DFT results

At the DFT-HSE06 level, Sn2PtSe6 (#12) (+2% biaxial strain parallel to (001)) shows a theoretical band-gap energy of 0.92 eV.
Experiment gives unstrained WO3 (phase not stated) a band gap of 2.6 eV (direct). According to TPSSh, tetragonal WO3 (#130) (uniaxial ε_[001] = +1.5%, ε_⊥ = 0) has a theoretical band-gap energy of 1.77 eV.
According to HSE06+D3(BJ), C4H4I2HgN2 (#15) has a theoretical band-gap energy of 2.47 eV.
According to HISS, Ti2W10Al3Cu (#42) (ε_biax = +4.5% in the (001) plane, all other strains zero) has a theoretical band-gap energy of 0.00 eV.
According to evGW0@PBEsol, CO2 phase I has a theoretical band-gap energy of 11.09 eV.
According to HSE12s, ordered Hf0.5Ti2.5C2 (#156) has a theoretical band-gap energy of 0.00 eV.
As measured, Cu2ZnSiSe4 (Pmn21) has a band gap of 2.35 eV (roughly, a direct gap, at room temperature, by electrolyte electroreflectance, on a single crystal). At the DFT-PBEsol level, wurtzstannite Cu2ZnSiSe4 (-1% biaxial strain parallel to (010)) shows a theoretical band-gap energy of 0.54 eV.
At the DFT-HSE06 level, Pb3SnTe4 (#12) shows a theoretical band-gap energy of 0.91 eV.
According to HSE06+D3(BJ), AlBiS (#12) (fixed InBiS cell) has a theoretical band-gap energy of 1.40 eV.
At the DFT-PBEsol level, Co2Al3 (P-3m1) (+2% biaxial strain in the (11-20) plane) shows a theoretical band-gap energy of 0.00 eV.
At the B1WC level, Hg3BeS4 (#38) shows a theoretical band-gap energy of 1.16 eV.
According to mTASK, BaAgAlF6 (#149) has a theoretical band-gap energy of 5.61 eV.